Computed values

At the r2SCAN+rVV10 level, Sc4GeTe3 in Cmmm shows a magnetic moment per atom of 0.00 μ_B/atom. At the DFT-r2SCAN level, Ge3NiPr in Cmmm, #65 shows an average volume per atom of 18.9 Å3/atom. At the r2SCAN+rVV10 level, LaSb3Te6 in P2_1/m, #11 shows a theoretical density of 6.10 g cm⁻³, a signed distance to the hull of all other phases (positive above) of 36 meV/atom and an atomization energy per atom of 3.28 eV/atom. At the DFT-r2SCAN level, La2Cu3In5 in Ibam shows a heat of formation of -0.43 eV/atom. According to DFT-HSE06, SrNdAlO4 in Cmcm (remark: 4f levels left out) has a calculated energy band gap of 4.59 eV. According to DFT-r2SCAN, GeO7Ti3 in P2_1/m, #11 has an average volume per atom of 11.8 Å3/atom. According to r2SCAN+U, Cu2O in Pn-3m has a magnetic moment per atom of 0.00 μ_B/atom. At the r2SCAN+rVV10 level, Ge3Sb3Sc10 in P-62m, #189 shows a theoretical density of 5.04 g cm⁻³, a signed distance to the hull of all other phases (positive above) of 28 meV/atom, an atomization energy per atom of 4.86 eV/atom and a Fermi-level density of states of 0.70 per eV per atom. According to DFT-r2SCAN, Al3Pd7 in C2/m, #12 has a heat of formation of -0.76 eV/atom. At the DFT-HSE06 level, wurtzite boron monophosphide shows a calculated E_g^dir of 3.62 eV. In experiments on BP (F-43m), the smallest direct gap is 4.25 eV (film, photo- and electroreflectance). At the r2SCAN+D4 level, ClFO2W in Cc, #9 shows a magnetic moment per atom of 0.00 μ_B/atom. At the PBE0 level, lutetium orthoaluminate in Pnma, #62 shows a heat of formation of -3.45 eV/atom.